## KNbO3 [C2/m]
PBE results
formation enthalpy: -2.49 eV per atom
measured: KNbO3 (orthorhombic perovskite, Amm2): formation enthalpy = -1336 kJ/mol (powder, 298 K, oxide melt solution calorimetry with thermochemical cycle)

## Cr3MgO6 [Cmmm]
PBE+U results
formation enthalpy: -2.20 eV per atom

## CdNi3O4 [C2/m]
PBE results
remark: doubtful: it includes the strain energy of another functional's geometry
formation enthalpy: -0.68 eV per atom

## ordered Ta0.5Nb0.5N [P-6]
PBEsol results
formation enthalpy: -1.34 eV per atom

## ordered Mo0.5W0.5Te2 [P-6m2]
LDA results
formation enthalpy: -0.20 eV per atom

## O4ScTa [Cmc2_1]
SCAN results
remark: doubtful: it includes the strain energy of another functional's geometry
formation enthalpy: -3.38 eV per atom

## BiSbSeTe2 [Imm2]
MACE-MPA-0 (machine-learned potential) results
formation enthalpy: -0.08 eV per atom

## TaNbCl8 [P422]
PBEsol results
formation enthalpy: -1.35 eV per atom

## As6P5Sb [Cm]
LDA results
remark: doubtful: it includes the strain energy of another functional's geometry
formation enthalpy: 0.10 eV per atom

## AlAs4Ga6N3 [R3m]
PBEsol results
formation enthalpy: -0.13 eV per atom

## CsRbLi4Br6 [C2/m]
PET-OMAD-S (machine-learned potential) results
formation enthalpy: -1.73 eV per atom

## Fe2MnPd4Pt5 [Pmm2]
LDA results
remark: doubtful: it includes the strain energy of another functional's geometry
formation enthalpy: -0.12 eV per atom

## CNTiV [R3m]
PBE results
formation enthalpy: -1.02 eV per atom

## NbS5Se3W3 [Pm]
PBE+D3(BJ) results
formation enthalpy: -0.85 eV per atom

## As7Ga3In4 [R3m]
LDA results
remark: doubtful: it includes the strain energy of another functional's geometry
formation enthalpy: -0.21 eV per atom

## MoReS4 [P-6m2]
PBE+D3(BJ) results
formation enthalpy: -0.68 eV per atom

## CsFN2W [P4/mmm]
PET-MAD-S 1.6 (machine-learned potential) results
formation enthalpy: -0.78 eV per atom

## ordered Sn0.25Si0.75O2 [P2/m]
r²SCAN results
remark: doubtful: it includes the strain energy of another functional's geometry
formation enthalpy: -2.55 eV per atom

## AlAsPTl [R3m]
SCAN results
formation enthalpy: -0.23 eV per atom

## ordered In0.5Al0.5P0.25Sb0.75 [R3m]
LDA results
formation enthalpy: -0.12 eV per atom

## AgCs2I6In [P4/mmm]
PET-OMAD-S (machine-learned potential) results
formation enthalpy: -0.98 eV per atom

## AuGaTe2 [P-6m2]
PBE+D3(BJ) results
formation enthalpy: 0.12 eV per atom

## BiFe2O6Sc [R3]
PBEsol results
formation enthalpy: -1.85 eV per atom

## ReSSe3W [P3m1]
PBEsol results
remark: doubtful: it includes the strain energy of another functional's geometry
formation enthalpy: -0.41 eV per atom